Within DFT (r2SCAN), Ag4CuNiSb2 [Pmm2] is found to have an average volume per atom of 17.5 Å³ per atom.

fcc copper was studied in DFT (PBE), where its average volume per atom equals 12.0 Å³ per atom. Measurements on it find a volume of 11.81 Å³/atom (diffraction).

In3GaN4 [Pm] was studied in r2SCAN+D4, where its average volume per atom equals 14.4 Å³ per atom.

Within DFT (PBE), GeCSe4 [Cc] is found to have an average volume per atom of 27.4 Å³ per atom.

Within PET-MAD-S 1.6 (machine-learned potential), CaMgNF [I-4m2] is found to have an average volume per atom of 13.4 Å³ per atom.

Ta2MoC3 [I4/mmm] was studied in DFT (PBE), where its average volume per atom equals 11.0 Å³ per atom.

marcasite-type ruthenium diantimonide [Pnnm] was studied in DFT (PBEsol), where its average volume per atom equals 21.0 Å³ per atom. When it is measured, the volume is 21.05 Å³/atom (diffraction).

Within PET-OMAD-S (machine-learned potential), Rb2InCuCl6 [Fm-3m] (+1.2% biaxial strain in the (001) plane) is found to have an average volume per atom of 25.2 Å³ per atom.

Within DFT (PBE), Ti2Sn3O10 [P-421m] is found to have an average volume per atom of 11.8 Å³ per atom.

Within MACE-MPA-0 (machine-learned potential), LaFeAl2O6 [P4/mmm] is found to have an average volume per atom of 10.6 Å³ per atom.

Within revTPSS, cubic boron arsenide [F-43m] is found to have an average volume per atom of 13.7 Å³ per atom. Experiment gives it a volume of 13.63 Å³/atom (diffraction).

Within SevenNet-l3i5 (machine-learned potential), ilmenite-type manganese metagermanate is found to have an average volume per atom of 10.9 Å³ per atom. Experimentally, MnGeO3 (Pbca) has a volume of 12.07 Å³/atom (diffraction).

Within DFT (PBEsol), InGaO3 [R3c] is found to have an average volume per atom of 11.1 Å³ per atom. When InGaO3 (P63/mmc) is measured, the volume is 11.42 Å³/atom (diffraction).

Within DFT (PBEsol), SbGa4As5 [I-4] is found to have an average volume per atom of 24.7 Å³ per atom.

Ta2O5 (tantalum pentoxide) [I4/mmm] (at 20 GPa) was studied in MACE-MPA-0 (machine-learned potential), where its average volume per atom equals 16.1 Å³ per atom. Experimentally, Ta2O5 (Pmmm) at ambient pressure has a volume of 12.73 Å³/atom (diffraction).

Within PET-OMat-S (machine-learned potential), RuPt2NiGe4 [Pm] (-3% uniaxial strain along [010]) is found to have an average volume per atom of 15.6 Å³ per atom.

Ce2GaScO6 [P4/mmm] (at 10 GPa) was studied in MACE-MPA-0 (machine-learned potential), where its average volume per atom equals 11.9 Å³ per atom.

α-cristobalite-like carbon dioxide (-3.6% biaxial strain in the (001) plane) was studied in DFT (r2SCAN), where its average volume per atom equals 7.2 Å³ per atom. In the lab, unstrained CO2 (Pa-3) shows a volume of 14.82 Å³/atom (150 K, diffraction).

Within PET-OMat-S (machine-learned potential), PtNiSi2 [Pmn21] is found to have an average volume per atom of 13.8 Å³ per atom.

Within DFT (PBEsol), Hf6NbC4N3 [R3m] is found to have an average volume per atom of 11.8 Å³ per atom.

HgZnSeTe [Pmm2] was studied in Stillinger-Weber (force field), where its average volume per atom equals 28.0 Å³ per atom.

LaZn3B [Pm-3m] (at 4 GPa) was studied in PET-OMat-S (machine-learned potential), where its average volume per atom equals 16.8 Å³ per atom.

Within PET-OMat-S (machine-learned potential), BaMgTe2O7 [Ama2] (+1.5% uniaxial strain along [100]) is found to have an average volume per atom of 14.9 Å³ per atom. In experiments on unstrained BaMgTe2O7 (Ama2), the volume is 14.04 Å³/atom (296 K, diffraction).

Li4NH (lithium nitride hydride) [I41/a] was studied in r2SCAN+D4, where its average volume per atom equals 9.5 Å³ per atom. In the lab, it shows a volume of 9.79 Å³/atom (293 K, diffraction).

AlCu [P-1] (-1% uniaxial strain along [001]) was studied in DFT (r2SCAN), where its average volume per atom equals 13.6 Å³ per atom. Experimentally, unstrained AlCu (C2/m) has a volume of 14.03 Å³/atom (diffraction).

Within PBE+D3(BJ), Zn4S3Te [Cm] (at 8 GPa) is found to have an average volume per atom of 19.6 Å³ per atom.

Within SevenNet-0 (machine-learned potential), Cs2PtI6 (cesium platinum iodide) [Fm-3m] is found to have an average volume per atom of 44.8 Å³ per atom. Experiment gives it a volume of 38.59 Å³/atom (diffraction).

Al2NP [P-6m2] was studied in PET-MAD-S 1.6+D3(BJ) (machine-learned potential) (remark: doubtful: it relaxed to a cell whose proportions differ from the given one's by over 8%), where its average volume per atom equals 20.9 Å³ per atom.

NaAuClI [Pmm2] was studied in PBE+D3(BJ), where its average volume per atom equals 26.5 Å³ per atom.

Within PET-OMAD-S (machine-learned potential), ZrTiMo4N6 [P-3m1] is found to have an average volume per atom of 10.1 Å³ per atom.

Mg4Se3Te [P3m1] (-0.8% uniaxial strain along [1-100]) was studied in DFT (PBEsol), where its average volume per atom equals 27.8 Å³ per atom.

Within PET-OMat-S (machine-learned potential), TiSi3C4 [P3m1] is found to have an average volume per atom of 11.2 Å³ per atom.